DFT results

According to B3LYP, zinc-blende InSb (remark: without LO-TO splitting) has a top zone-centre optical mode of 166 cm-1. In experiments on it, the highest zone-centre phonon is 179.5 cm⁻¹ (300 K, THz-TDS and far-FTIR reflectivity). At the HSE06+D3 level, ZrS3 (P21/m) (remark: without LO-TO splitting) shows a top zone-centre optical mode of 557 cm-1. In experiments on ZrS3 (P21/m), the highest zone-centre phonon is 530 cm⁻¹ (ZrSe3 type, Ag mode, S-S pair stretch, Raman). At the HSE06+D3 level, monoclinic Ga2S3 (remark: without LO-TO splitting) shows a top zone-centre optical mode of 417 cm-1. Measurements on it find a highest zone-centre phonon of 407 cm⁻¹ (powder, Raman scattering). According to r2SCAN+U, rock-salt TmTe (Fm-3m) (4f electrons in the valence) (remark: without LO-TO splitting) has a top zone-centre optical mode of 107 cm-1. In the lab, it shows a zone-centre TO phonon of 115 cm⁻¹ (IR reflectivity). According to BLYP, Mg3Al2Si3O12 (Ia-3d) (remark: without LO-TO splitting) has a top zone-centre optical mode of 1007 cm-1. According to optB86b-vdW, Ti2InC (P6_3/mmc) (remark: without LO-TO splitting) has a top zone-centre optical mode of 637 cm-1. At the PBEsol, harmonic, on the crystal relaxed again in that level, scheelite-type BaMoO4 (I4_1/a) (remark: without LO-TO splitting) shows a top zone-centre optical mode of 892 cm-1. Experimentally, BaMoO4 (I41/a) has a highest zone-centre phonon of 892 cm⁻¹ (spontaneous Raman). According to DFT-HSE06, Sn4As3 (R-3m) (remark: without LO-TO splitting) has a top zone-centre optical mode of 175 cm-1. In the lab, Sn4As3 (R3m) shows a highest zone-centre phonon of 178 cm⁻¹ (single crystal, polarized Raman).